Simulation summary

Within DFT-PBEsol, In5Ga3S8 (space group Pm) is found to have a lattice constant b of 3.823 Å, a lattice constant c of 20.65 Å, a density of 4.982 g/cm³, a mean distance to the nearest neighbour of 2.439 Å and a β of the conventional cell of 90.21 °.
tetragonal Nb2Se (space group No. 129) was studied in GFN1-xTB (tight binding) (remark: doubtful: it relaxed to a cell whose proportions differ from the given one's by over 8%), where its elastic constant C33 equals 121.1 GPa, its elastic constant C44 equals 35.76 GPa and its Poisson's ratio (Hill average) equals 0.265.
Within PBEsol+SOC, trigonal PdCr2Te6 (space group No. 162) (8 GPa) is found to have a density of states within about 0.2 eV of the Fermi level of 0.426 states/eV per atom, a largest spin moment on one atom of 2.484 μB and a largest orbital moment on one atom, in size of 0.015 μB.
orthorhombic InAg6Mg5 (space group No. 71) was studied in PET-MAD-S 1.6 (machine-learned potential), where its lowest optical phonon at the zone centre (negative if imaginary) equals 32.50 cm⁻¹.
Within hybrid DFT (HSE06), tetragonal Pd2PuSi2 (space group No. 139) (+0.8% (110) biaxial strain) is found to have a net magnetic moment of 0.0 μB per atom.
tetragonal Pd4Pt2La2B (space group No. 139) (+2% biaxial (001) strain at constant perpendicular cell length) was studied in DFT (r2SCAN), where its density of states within about 0.2 eV of the Fermi level equals 0.443 states/eV per atom, its energy relative to the unstrained cell equals 12.21 meV/atom and its mean in-plane stress, positive in tension equals 5.277 GPa.
trigonal AlGaCu2O4 (space group No. 164) (+1.6% biaxial (0001) strain at constant perpendicular cell length) was studied in DFT (r2SCAN), where its computed band gap equals 1.6 eV. Experiment gives unstrained CuAl0.5Ga0.5O2 (alloy, R-3m) a band gap of 2.84 eV (optical absorption).
hexagonal SnSSe (space group No. 186) (+1% (0001) biaxial strain) was studied in r2SCAN+D3(BJ), where its computed band gap equals 1.1 eV. In the lab, SnSSe (alloy, P-3m1) shows a band gap of 1.59 eV (nanostructure, diffuse reflectance).
Within AM05, Tl2MnF6 (space group P-3m1) (remark: doubtful) is found to have a mean electron effective mass of 4.79 electron masses.
Within SG4, YCuSnS3 (space group P21/m) is found to have a formation energy of -1.1 eV per atom.
ScTi4Mg5 (space group P4/mmm) was studied in PET-OMat-S (machine-learned potential), where its elastic constant C44 equals 55.95 GPa, its Poisson's ratio (Hill average) equals 0.284, its longitudinal speed of sound in a polycrystal equals 5.924 km/s, its transverse speed of sound in a polycrystal equals 3.254 km/s and its elastic Debye temperature equals 397.9 K.
Within DFT (r2SCAN), trigonal In2Se (space group No. 164) is found to have a bulk modulus of 29 GPa.
In2HfSiO7 (space group Cm) (+1.6% uniaxial strain along [001]) was studied in DD-r2SCANH, where its computed smallest direct gap equals 5.728 eV.
Within PET-OMat-S+D3(BJ) (machine-learned potential), monoclinic C9H10P2 (space group No. 4) (remark: doubtful: it relaxed to a cell whose proportions differ from the given one's by over 8%) is found to have a formation energy of 0.1 eV per atom.
Within r2SCAN+rVV10, Mo2FeB2 (space group P4/mbm) is found to have a reflectance at 589 nm of 57.07 %, a refractive index at 589 nm of 3.361, an extinction coefficient at 589 nm of 3.507, a refractive index at 193 nm of 2.008 and an extinction coefficient at 193 nm of 2.510.
Within hybrid DFT (HSE06), Ti3MoSi4 (space group Pmmm) (-3% biaxial strain in the (001) plane) is found to have a computed band gap of 0.0 eV.
orthorhombic Al2Sc3Lu3N (space group No. 42) was studied in PET-MAD-S 1.6 (machine-learned potential), where its volume equals 21 Å³ per atom.
Within DFT-PBEsol, Hf2NbVO8F2 (space group Cm) (at 4 GPa) (remark: doubtful) is found to have a hole mass (harmonic mean over directions) of 6.985 m_e.
CoCuIn (space group I4mm) was studied in hybrid DFT (HSE06), where its bulk modulus equals 137 GPa.
NaCuMnSe2 (space group Cm) (+1.6% biaxial strain in the (001) plane, other dimensions held) was studied in DFT (r2SCAN), where its net magnetic moment equals 0.0 μB per atom.
Within HSE12s, hexagonal ordered Mg0.875Zn0.125 (space group No. 187) (uniaxial [1-100] strain of +0.5%) is found to have a computed band gap of 0.0 eV.
low-temperature orthorhombic CuLa2O4 (uniaxially strained by +3% along [010], zero transverse strain) was studied in vdW-DF, where its density of states within about 0.4 eV of the Fermi level equals 0.144 states/eV per atom.
Within DFT (LDA), trigonal GaCoFe (space group No. 156) is found to have a volume of 11 Å³ per atom.
trigonal Nb2SSeTe2 (space group No. 156) (P3m1-ordered, unlike-pair fraction 27%) was studied in HSE06+D3(BJ), where its density of states within about 0.4 eV of the Fermi level equals 0.584 states/eV per atom.
PbAu2SiSe4 (space group I222) (on the lattice of BaAu2SiSe4) was studied in optB88-vdW, where its hole mass (harmonic mean over directions) equals 0.466 m_e.
bcc Al (10 GPa) was studied in hybrid DFT (HSE06), where its density of states within about 0.2 eV of the Fermi level equals 0.330 states/eV per atom and its mean Fermi velocity equals 18.32 10⁵ m/s.
Within DFT (r2SCAN), orthorhombic NiPtZr2Si4 (space group No. 36) (+1.5% (001) biaxial strain) is found to have a lattice constant a of 6.141 Å, a lattice constant b of 13.98 Å, a lattice constant c of 5.977 Å, a density of 7.099 g/cm³, a mean distance to the nearest neighbour of 2.488 Å and a shortest distance from Si to its first shell of neighbours of 2.376 Å.
orthorhombic PdFe3 (space group No. 71) was studied in DFT-PBEsol, where its density of states within about 0.2 eV of the Fermi level equals 0.820 states/eV per atom, its mean Fermi velocity equals 3.296 10⁵ m/s, its spin polarisation near the Fermi level equals -58.58 %, its largest spin moment on one atom equals 2.691 μB and its orbital moment of the most magnetic element equals 0.050 μB.
RhCo3 (space group P-6m2) was studied in DFT-PBEsol, where its density equals 10.09 g/cm³, its mean distance to the nearest neighbour equals 2.471 Å, its lattice constant a equals 2.561 Å, its lattice constant c equals 8.108 Å and its mean distance from the Rh site to its 12 nearest neighbours equals 2.570 Å.
rhombohedral Ni3PtPd2 (space group No. 166) was studied in MACE-MPA-0 (machine-learned potential), where its formation energy equals 0.0 eV per atom.
Within optB88-vdW, rhombohedral ZnIrMg2O6 (space group No. 146) is found to have a density of states within about 0.2 eV of the Fermi level of 0.711 states/eV per atom.
Within DFT (r2SCAN), monoclinic AlPt2Pd4La2 (space group No. 12) is found to have a computed band gap of 0.0 eV.